Computed values

PET-OMat-S (machine-learned potential) gives RbAlGeBr6 (space group P312) (remark: without LO-TO splitting) a top zone-centre optical mode of 278 1/cm. HSE06 predicts that VPdS2 (space group P-6m2, #187) (remark: without LO-TO splitting) has a top zone-centre optical mode of 563 1/cm. PBEsol predicts that Cu2HgPbS4 (space group I-42m, #121) ((001)-plane biaxial strain: +2%, cell clamped out of plane) (remark: without LO-TO splitting) has a top zone-centre optical mode of 277 1/cm. PET-MAD-S 1.6 (machine-learned potential) gives La6InSn3 (space group Pmm2, #25) (remark: without LO-TO splitting) a top zone-centre optical mode of 150 1/cm. In the lab, unstrained CuGeO3 (orthorhombic, non-dimerized, Pmma) shows a highest zone-centre phonon of 890.9 cm⁻¹ (single crystal, inelastic neutron scattering). r2SCAN+D3(BJ) gives orthorhombic copper metagermanate (uniaxially strained by -1% along [010]) (remark: not the ground state; without LO-TO splitting) a top zone-centre optical mode of 868 1/cm. r2SCAN gives ordered NbAs0.125P0.875 (space group Cmm2, #35) (ε_biax = +0.8% in the (010) plane) (remark: without LO-TO splitting) a top zone-centre optical mode of 385 1/cm. PBEsol predicts that TiWPtAl3 (space group Amm2, #38) (remark: without LO-TO splitting) has a top zone-centre optical mode of 374 1/cm. HSE06 predicts that PdNiO2 (space group R-3m, #166) (remark: without LO-TO splitting) has a top zone-centre optical mode of 644 1/cm. HSE06 gives Rb3K3TeS2Se3 (space group R3) (-1.5% uniaxial strain along [1-100]) (remark: without LO-TO splitting) a top zone-centre optical mode of 373 1/cm. PET-OMat-S (machine-learned potential) gives Co3PdMn4 (space group Im-3m, #229) (remark: without LO-TO splitting) a top zone-centre optical mode of 303 1/cm. PBEsol gives PbHg3TeSe3 (space group Cm, #8) (fixed CdHg3TeSe3 cell) (remark: without LO-TO splitting) a top zone-centre optical mode of 183 1/cm. SevenNet-0 (machine-learned potential) predicts that LaFeGe3 (space group I4mm) (remark: without LO-TO splitting) has a top zone-centre optical mode of 261 1/cm. PBEsol gives Hg2Zn6S5Se3 (space group P3m1, #156) (remark: without LO-TO splitting) a top zone-centre optical mode of 330 1/cm. r2SCAN gives GdOF (space group R-3m) (remark: without LO-TO splitting) a top zone-centre optical mode of 474 1/cm. PBEsol gives NbTiZnIn (space group P4mm, #99) (remark: without LO-TO splitting) a top zone-centre optical mode of 249 1/cm. PBEsol predicts that ordered Hf0.2Zr0.8 (space group Immm, #71) (remark: without LO-TO splitting) has a top zone-centre optical mode of 170 1/cm. r2SCAN gives CdN6 (space group C2) (remark: without LO-TO splitting) a top zone-centre optical mode of 2187 1/cm. r2SCAN gives Mg2NiAu3 (space group R-3m, #166) (remark: without LO-TO splitting) a top zone-centre optical mode of 279 1/cm. SevenNet-l3i5 (machine-learned potential) gives Mg2Zn2S3Te (space group R3m) (+0.75% biaxial strain in the (0001) plane) (remark: without LO-TO splitting) a top zone-centre optical mode of 351 1/cm. PET-OMat-S (machine-learned potential) predicts that Ga4AlN2As3 (space group R3m, #160) (remark: without LO-TO splitting) has a top zone-centre optical mode of 549 1/cm. PBEsol predicts that NiPdZn2As2 (space group P-4m2) (+1.5% uniaxial strain along [100]) (remark: without LO-TO splitting) has a top zone-centre optical mode of 237 1/cm. r2SCAN gives CsH2I (space group Pmmn) (remark: without LO-TO splitting) a top zone-centre optical mode of 4346 1/cm. MACE-MPA-0+D3(BJ) (machine-learned potential) gives HfZr2Se3S3 (space group P1, #1) (remark: without LO-TO splitting) a top zone-centre optical mode of 301 1/cm. PBEsol gives ScTiNO2 (space group I212121) (remark: without LO-TO splitting) a top zone-centre optical mode of 864 1/cm. PET-MAD-S 1.6 (machine-learned potential) gives Ba2CaSnSe3S (space group Pm, #6) (remark: without LO-TO splitting) a top zone-centre optical mode of 202 1/cm. PBEsol predicts that ZrTiZn (space group P4/mmm) (remark: without LO-TO splitting) has a top zone-centre optical mode of 245 1/cm. PET-OMat-S (machine-learned potential) gives PtAl7 (space group Fm-3m) (remark: without LO-TO splitting) a top zone-centre optical mode of 362 1/cm. r2SCAN gives TiNb5 (space group Cmmm, #65) (external pressure of 5 GPa) (remark: without LO-TO splitting) a top zone-centre optical mode of 230 1/cm. PBEsol predicts that MgY2GeO6 (space group R-3, #148) (remark: without LO-TO splitting) has a top zone-centre optical mode of 710 1/cm. optB88-vdW gives SrAgBi (space group P6_3/mmc, #194) (remark: without LO-TO splitting) a top zone-centre optical mode of 139 1/cm. Experiment gives LiInS2 (Pna21) a highest zone-centre phonon of 400.4 cm⁻¹ (single crystal, polarized infrared reflectivity fit). r2SCAN predicts that chalcopyrite lithium indium disulfide (remark: without LO-TO splitting) has a top zone-centre optical mode of 373 1/cm. As measured, BeTe (F-43m) has a highest zone-centre phonon of 461 cm⁻¹ (film, Raman scattering). PBEsol gives BeTe (space group F-43m) (+1% uniaxial strain along [001]) (remark: without LO-TO splitting) a top zone-centre optical mode of 469 1/cm.